DFT results

At the HSE06 level, Zn4CdO5 (Immm) ([010] axis strained uniaxially by +3%) shows a calculated Eg of 1.83 eV.

At the HISS level, AgAl2S4 (P-42m) (+1.5% biaxial strain in the (001) plane) shows a calculated Eg of 0.00 eV.

At the PBEsol level, WMn2 (Fd-3m) shows a calculated Eg of 0.00 eV.

According to WC, Pt6IrFe (I4/mmm) has a calculated Eg of 0.00 eV.

According to OFR2, Bi2AuPd (P-3m1) (P = 2 GPa) has a calculated Eg of 0.00 eV.

At the SOGGA level, Cu2Si2PBi3 (C2) shows a calculated Eg of 0.00 eV.

According to r2SCANh, Bi2RaO6 (P-31m) has a calculated Eg of 2.57 eV.

According to AM05, RuGe (P6/mmm) has a calculated Eg of 0.00 eV. In the lab, RuGe (B20 cubic, P213) shows a band gap of 0.15 eV (ceramic, electrical resistivity).

At the HSE06 level, Pd8TeSe (C2) (+1% biaxial strain in the (001) plane) shows a calculated Eg of 0.00 eV.

According to PBEsol, HfSiO4 (Cmmm) (+2.4% biaxial strain in the (010) plane, other dimensions held) has a calculated Eg of 1.70 eV. As measured, unstrained HfSiO4 (amorphous) has a band gap of 6.0 eV.

According to LAK, CsAlS2 (R-3m) has a calculated Eg of 2.42 eV.

At the PBEsol level, Cs2SiH6 (Fm-3m) shows a calculated Eg of 2.28 eV.

At the DD-r2SCANH level, GaAlK2S4 (C2) (lattice fixed to that of Rb2AlGaS4) shows a calculated Eg of 5.28 eV.

According to HSE06, PbNi9Fe2 (P4/mmm) has a calculated Eg of 0.00 eV.

According to WC, In2Si (Fm-3m) has a calculated Eg of 0.00 eV.

At the HSE06 level, Na2K2PoTe (P4/nmm) shows a calculated Eg of 2.16 eV.